DFT results

We ran PBEsol on SSeTe2Zn4 (space group Pm, No. 6) (at 1.5 GPa) and found that its average volume per atom is 24.2 A^3/atom. We ran MACE-MPA-0 (machine-learned potential) on Ba4Bi3NaO (space group I4/mcm, No. 140) and found that its lowest optical phonon frequency at Γ (imaginary shown as negative) is 31.69 cm^-1. When Bi2FeO6Sc (space group R3, No. 146) (+1.2% biaxial strain in the (0001) plane) is calculated with PET-OMat-S (machine-learned potential), the energy difference ΔE with respect to the unstrained lattice is 3.288 meV/atom and the mean biaxial stress (tension positive) is 3.171 GPa. In the lab, FePt (P4/mmm) shows a volume of 13.70 Å³/atom (diffraction). We ran LDA on FePt (space group Pm-3m, No. 221) (remark: not the ground state) and found that its average volume per atom is 13.2 A^3/atom.